DFT results

compound; symmetry; functional; result; experiment
zircon-type ZrSiO4; -; revPBE+D3; "polycrystalline shear modulus G 100 GPa; isotropic Young's modulus 259 GPa; Poisson's ratio (polycrystalline average) 0.298; elastic tensor component C11 399 GPa; elastic tensor component C12 62.7 GPa; elastic tensor component C13 145 GPa"; shear modulus = 109 GPa (zircon, single crystal, 298 K, isotropic average, nonmetamict), Young's modulus = 230 GPa (zircon, 298 K, approximate), Poisson's ratio = 0.25 (zircon, 298 K), C11 = 424.3 GPa (zircon, single crystal, 298 K, nonmetamict), C12 = 68.1 GPa (single crystal, 295 K, adiabatic), C13 = 149.5 GPa (zircon, single crystal, nonmetamict)
C49 ZrSi2; -; BEEF-vdW; "polycrystalline shear modulus G 97.9 GPa; isotropic Young's modulus 234 GPa; Poisson's ratio (polycrystalline average) 0.194; elastic tensor component C11 238 GPa; elastic tensor component C12 78.1 GPa; elastic tensor component C13 88.3 GPa"; Young's modulus = 268 GPa (293 K), Poisson's ratio = 0.22
apatite Ca5(PO4)3F; -; r2SCAN+D4; "polycrystalline shear modulus G 45.1 GPa; isotropic Young's modulus 117 GPa; Poisson's ratio (polycrystalline average) 0.300; elastic tensor component C11 157 GPa; elastic tensor component C12 51.7 GPa; elastic tensor component C13 67.9 GPa"; shear modulus = 46.6 GPa (fluorapatite, isotropic polycrystalline average), Young's modulus = 120 GPa (apatite, powder, natural mineral, isotropic compact, extrapolated from high pressure to full density, ultrasonic wave propagation), Poisson's ratio = 0.27 (fluorapatite, isotropic polycrystal average), C11 = 143.4 GPa (fluorapatite, single crystal, 298 K, natural crystal, ultrasonic pulse superposition), C12 = 44.5 GPa (fluorapatite, single crystal, 298 K, natural crystal, ultrasonic pulse superposition), C13 = 57.5 GPa (fluorapatite, single crystal, 298 K, natural crystal, ultrasonic pulse superposition)
NbN; Fm-3m; r2SCAN+rVV10; "polycrystalline shear modulus G 134 GPa; isotropic Young's modulus 354 GPa; Poisson's ratio (polycrystalline average) 0.322; elastic tensor component C11 722 GPa; elastic tensor component C12 136 GPa; elastic tensor component C13 136 GPa"; shear modulus = 165 GPa (Voigt average of elastic constants measured by neutron scattering), Young's modulus = 360 GPa (cubic, 298 K), Poisson's ratio = 0.26 (sound velocity), C11 = 608 GPa (295 K, neutron scattering), C12 = 134 GPa (295 K, neutron scattering)
post-perovskite CaPtO3; -; r2SCAN; "polycrystalline shear modulus G 80.2 GPa; isotropic Young's modulus 208 GPa; elastic tensor component C11 372 GPa; elastic tensor component C12 101 GPa; elastic tensor component C13 68.7 GPa; elastic tensor component C44 71.3 GPa"; -
KCN; Pmmn; optB88-vdW; "polycrystalline shear modulus G 6.10 GPa; isotropic Young's modulus 16.5 GPa; Poisson's ratio (polycrystalline average) 0.354"; -
fluorite UO2; -; vdW-DF-cx; "polycrystalline shear modulus G 96.1 GPa; isotropic Young's modulus 251 GPa; Poisson's ratio (polycrystalline average) 0.308; elastic tensor component C11 392 GPa; elastic tensor component C12 131 GPa; elastic tensor component C13 131 GPa"; shear modulus = 83 GPa (isotropic average of measured elastic constants), Young's modulus = 186 GPa (298 K), Poisson's ratio = 0.319 (cubic, polycrystal, 293 K, isotropic average from single-crystal data), C11 = 396 GPa (fluorite, single crystal), C12 = 121 GPa (cubic, single crystal, 298 K)
chalcopyrite ZnSnP2; I-42d; r2SCAN; "polycrystalline shear modulus G 43.7 GPa; isotropic Young's modulus 109 GPa; Poisson's ratio (polycrystalline average) 0.252; elastic tensor component C11 112 GPa; elastic tensor component C12 54.0 GPa; elastic tensor component C13 54.1 GPa"; -
zinc-blende ZnSe; F-43m; BEEF-vdW; "polycrystalline shear modulus G 26.2 GPa; isotropic Young's modulus 67.5 GPa; Poisson's ratio (polycrystalline average) 0.287; elastic tensor component C11 74.7 GPa; elastic tensor component C12 41.8 GPa; elastic tensor component C13 41.8 GPa"; shear modulus = 29 GPa (polycrystal, 298 K), Young's modulus = 71 GPa (298 K, Irtran 4), Poisson's ratio = 0.28 (sphalerite, CVD material), C11 = 85 GPa (cubic, single crystal, 298 K), C12 = 48.8 GPa (cubic, 293 K)
Ba2YCu3O7; Pmmm; optB86b-vdW; "polycrystalline shear modulus G 60.7 GPa; isotropic Young's modulus 157 GPa; Poisson's ratio (polycrystalline average) 0.292; elastic tensor component C11 229 GPa; elastic tensor component C12 125 GPa; elastic tensor component C13 71.3 GPa"; shear modulus = 38.5 GPa (291 K, bulk YBCO with microcracks), Young's modulus = 182 GPa (orthorhombic, 300 K, self-flux grown, AFM force spectroscopy), Poisson's ratio = 0.163 (4.2% porosity)
YB6; Pm-3m; RPBE; "polycrystalline shear modulus G 74.2 GPa; isotropic Young's modulus 194 GPa; Poisson's ratio (polycrystalline average) 0.306; elastic tensor component C11 440 GPa; elastic tensor component C12 29.1 GPa; elastic tensor component C13 29.1 GPa"; Young's modulus = 383 GPa
Ca2N; R-3m; r2SCAN+D4; "polycrystalline shear modulus G 16.1 GPa; isotropic Young's modulus 42.3 GPa; Poisson's ratio (polycrystalline average) 0.310; elastic tensor component C11 108 GPa; elastic tensor component C12 29.6 GPa; elastic tensor component C13 5.6 GPa"; -
body-centered cubic Mo; -; HSEsol; "polycrystalline shear modulus G 148 GPa; isotropic Young's modulus 382 GPa; Poisson's ratio (polycrystalline average) 0.290; elastic tensor component C11 564 GPa; elastic tensor component C12 172 GPa; elastic tensor component C13 172 GPa"; shear modulus = 116 GPa (bcc), Young's modulus = 325 GPa (293 K), Poisson's ratio = 0.307, C11 = 460 GPa (bcc), C12 = 172.4 GPa (bcc, single crystal, 298 K)
Ti2AlN MAX phase; -; optB88-vdW; "polycrystalline shear modulus G 116 GPa; isotropic Young's modulus 280 GPa; Poisson's ratio (polycrystalline average) 0.201; elastic tensor component C11 307 GPa; elastic tensor component C12 68.6 GPa; elastic tensor component C13 92.3 GPa"; shear modulus = 120 GPa (211 MAX phase), Young's modulus = 235 GPa (ceramic, approximate, 96 wt% pure, hot-pressed at 1300 C, ultrasonic), Poisson's ratio = 0.18 (MAX phase, hexagonal)
Ti2SnC MAX phase; -; PBE+D3; "polycrystalline shear modulus G 104 GPa; isotropic Young's modulus 253 GPa; Poisson's ratio (polycrystalline average) 0.218; elastic tensor component C11 283 GPa; elastic tensor component C12 84.9 GPa; elastic tensor component C13 81.6 GPa"; shear modulus = 83.9 GPa, Young's modulus = 207.4 GPa, Poisson's ratio = 0.24
rock-salt HfC; Fm-3m; rVV10; "polycrystalline shear modulus G 177 GPa; isotropic Young's modulus 424 GPa; Poisson's ratio (polycrystalline average) 0.199; elastic tensor component C11 495 GPa; elastic tensor component C12 104 GPa; elastic tensor component C13 104 GPa"; shear modulus = 179 GPa (rock salt), Young's modulus = 424.4 GPa (NaCl type, 298 K, sample density 11.94 g/cm3, not fully dense), Poisson's ratio = 0.17 (298 K, approximate value), C11 = 500 GPa, C12 = 114 GPa (B1 NaCl, 298 K)
MnP-type NiSi; Pnma; OFR2; "polycrystalline shear modulus G 89.4 GPa; isotropic Young's modulus 230 GPa; Poisson's ratio (polycrystalline average) 0.287; elastic tensor component C11 290 GPa; elastic tensor component C12 173 GPa; elastic tensor component C13 103 GPa"; NiSi (Pnma): Young's modulus = 132 GPa (average for polycrystalline thin film)
cubic SrF2; -; SCAN; "polycrystalline shear modulus G 37.7 GPa; isotropic Young's modulus 98.0 GPa; Poisson's ratio (polycrystalline average) 0.301; elastic tensor component C11 136 GPa; elastic tensor component C12 54.7 GPa; elastic tensor component C13 54.7 GPa"; shear modulus = 35 GPa (cubic, 293 K, polycrystal average from single-crystal data), Young's modulus = 88 GPa (298 K), Poisson's ratio = 0.29, C11 = 124 GPa, C12 = 44.6 GPa (at room temperature, on a single crystal)
Fe7C3; Pnma; BLYP; "polycrystalline shear modulus G 71.6 GPa; isotropic Young's modulus 192 GPa; Poisson's ratio (polycrystalline average) 0.340; elastic tensor component C11 302 GPa; elastic tensor component C12 135 GPa; elastic tensor component C13 133 GPa"; -
sillenite-type Bi12SiO20; -; HSE06; "polycrystalline shear modulus G 25.0 GPa; isotropic Young's modulus 65.4 GPa; Poisson's ratio (polycrystalline average) 0.310; elastic tensor component C11 118 GPa; elastic tensor component C12 26.7 GPa; elastic tensor component C13 26.7 GPa"; shear modulus = 33 GPa, Young's modulus = 84 GPa, Poisson's ratio = 0.28, C11 = 129.8 GPa, C12 = 30.2 GPa
CaGeO3 perovskite; Pnma; LDA; "polycrystalline shear modulus G 114 GPa; isotropic Young's modulus 288 GPa; Poisson's ratio (polycrystalline average) 0.263; elastic tensor component C11 335 GPa; elastic tensor component C12 129 GPa; elastic tensor component C13 128 GPa"; shear modulus = 109.5 GPa (ultrasonic interferometry with synchrotron X-rays)
C15 GdAl2; -; HSEsol; "polycrystalline shear modulus G 69.5 GPa; isotropic Young's modulus 164 GPa; Poisson's ratio (polycrystalline average) 0.178; elastic tensor component C11 185 GPa; elastic tensor component C12 34.4 GPa; elastic tensor component C13 34.4 GPa"; C11 = 169.3 GPa (4 K, measured elastic constants), C12 = 34.92 GPa (4 K, measured elastic constants)
α-NiS; P6_3/mmc; LAK; "polycrystalline shear modulus G 45.7 GPa; isotropic Young's modulus 119 GPa; Poisson's ratio (polycrystalline average) 0.297; elastic tensor component C11 189 GPa; elastic tensor component C12 75.2 GPa; elastic tensor component C13 51.9 GPa"; -
Mg2Si; Fm-3m; B3LYP; "polycrystalline shear modulus G 49.0 GPa; isotropic Young's modulus 113 GPa; Poisson's ratio (polycrystalline average) 0.158; elastic tensor component C11 124 GPa; elastic tensor component C12 20.9 GPa; elastic tensor component C13 20.9 GPa"; shear modulus = 47.6 GPa (Voigt average from measured stiffnesses), Young's modulus = 110 GPa (resonant ultrasound), Poisson's ratio = 0.18, C11 = 121 GPa, C12 = 22 GPa